Calculated properties

Formula, Space group, Case, experiment, Method, Remark, Result
barium zinc fluoride (BaZnF4), Cmc21, -, -, vdW-DF2, -, formation energy -3.40 eV atom⁻¹
7M-calcium pyrotantalate, -, -, -, DFT (PBE), -, cell length a 12.826 angstrom; lattice parameter b 7.449 angstrom; cell parameter along the c axis 42.894 angstrom; lattice parameter β 95.68 °
fluorite-type lanthanum dihydride, Fm-3m, -, -, DFT-LDA, -, magnetic moment per atom 0.00 μB/atom
IrSe2, Pnma, -, volume 19.35 Å³/atom (diffraction), r2SCAN+D3, -, volume per atom 19.5 Å³/atom
Sc5Pb3, P63/mcm, -, -, optB86b-vdW, -, magnetic moment per atom 0.00 μB/atom
AgAsSe2, R-3m, -, "a = 3.915, c = 20.376 Å (diffraction)", r2SCAN meta-GGA, -, cell length a 3.892 angstrom; cell parameter along the c axis 19.619 angstrom
LuNi, Pnma, -, -, vdW-DF2, -, volume per atom 20.0 Å³/atom
tetragonal thallium indium selenide, -, -, -, rVV10, -, incompressibility 29 GPa
beta-plumbic oxide, -, -, formation enthalpy -274.47 kJ/mol (298 K), "r2SCAN+rVV10, corrected for spin-orbit coupling", -, formation energy -0.94 eV atom⁻¹
monazite europium orthophosphate, -, -, "formation enthalpy -1870 kJ/mol (powder, 298 K, oxide melt solution calorimetry)", rVV10, -, formation energy -2.88 eV atom⁻¹
rock-salt ytterbium(II) selenide, -, -, "formation enthalpy -443.9 kJ/mol, or -2.3 eV/atom (298 K, mean of second and third law, EuSe thermal functions used, Knudsen weight loss)", optB88-vdW, -, formation energy -2.02 eV atom⁻¹
Cs2ZnSn3Se8, P212121, r2SCAN+rVV10 optimized structure, band gap 2.12 eV (orthorhombic), HSE06 with spin-orbit coupling, -, calculated energy gap 1.93 eV
chalcopyrite silver thioaluminate, -, -, volume 20.80 Å³/atom (diffraction), HSE06 hybrid DFT, -, volume per atom 21.4 Å³/atom
hexagonal diiron phosphide, -, -, "saturation moment per atom 0.98 μB (single crystal, 4.2 K, magnetization along the principal axes)", PBE0, in its own antiferromagnetic order, magnetic moment per atom 0.00 μB/atom
alpha-BIBO, C2, -, "a = 7.12, b = 4.995, c = 6.508 Å (four-circle X-ray diffraction, on the paper's own axes)", r2SCAN meta-GGA, -, cell length a 7.095 angstrom; lattice parameter b 5.064 angstrom; cell parameter along the c axis 6.546 angstrom; lattice parameter β 105.17 °
CsSmCdSe3, Cmcm, -, "a = 4.3, b = 15.779, c = 11.201 Å (153 K, diffraction, on the paper's own axes)", MS2, -, cell length a 4.309 angstrom; lattice parameter b 16.126 angstrom; cell parameter along the c axis 11.198 angstrom
B4C, Cm, -, -, rev-vdW-DF2, -, volume per atom 7.2 Å³/atom
KCu3S2, C2/m, -, -, DFT (PBE), -, formation energy -0.47 eV atom⁻¹
sulvanite copper niobium selenide, P-43m, -, -, BLYP, -, volume per atom 25.5 Å³/atom
ZnAs2, P21/c, -, volume 23.29 Å³/atom (diffraction), DFT (PBEsol), -, volume per atom 22.9 Å³/atom
chalcocyanite (cupric sulfate), -, -, -, HSE06+D3, -, optical dielectric constant 2.98
Sr2Bi2O5, Pnma, -, -, "r2SCAN, corrected for spin-orbit coupling", -, calculated energy gap 2.61 eV
Tl2Hg3Se4, C2/c, -, -, vdW-DF-cx, -, cell length a 11.924 angstrom; lattice parameter b 7.006 angstrom; cell parameter along the c axis 13.119 angstrom; lattice parameter β 116.82 °
rutile (titanium(IV) oxide), -, -, formation enthalpy -225.7 kcal/mol (rutile), HSE06 hybrid DFT, -, formation energy -3.19 eV atom⁻¹
Ba4B11O20F, Cmc21, -, "a = 18.811, b = 10.715, c = 8.603 Å (296 K, diffraction, on the paper's own axes)", DFT (PBEsol), -, cell length a 18.858 angstrom; lattice parameter b 10.678 angstrom; cell parameter along the c axis 8.620 angstrom
cubic perovskite KMnF3, Pm-3m, -, "volume 14.65 Å³/atom (293 K, diffraction)", vdW-DF2, -, volume per atom 15.6 Å³/atom
ZB indium monophosphide, -, r2SCAN+rVV10 optimized structure, refractive index 3.1 (approximate), DFT (PBEsol), "on the structure from r²SCAN+rVV10, of the electrons alone, at long wavelengths", refractive index 3.41; linear birefringence 0.000
γ-copper monoiodide, F-43m, -, volume 29.08 Å³/atom (diffraction), RPBE, -, volume per atom 29.7 Å³/atom
galena (PbS), Fm-3m, -, C44 23 GPa (300 K), optB86b-vdW, -, C33 143 GPa; C44 19.1 GPa; C66 19.1 GPa
Na3WO4Cl, P4/nmm, -, -, DFT (PBEsol), -, formation energy -2.10 eV atom⁻¹
trichromium dicarbide (Cr3C2), Pnma, -, "cohesive energy 5.67 eV per atom (orthorhombic, atomization energy from thermochemical data at 298 K)", r2SCAN+rVV10, -, cohesive energy (Ec) 5.37 eV atom⁻¹
uranium trialuminide (UAl3), Pm-3m, -, "formation enthalpy -108 kJ/mol (L12, 298 K)", vdW-DF3-opt2, -, formation energy -0.13 eV atom⁻¹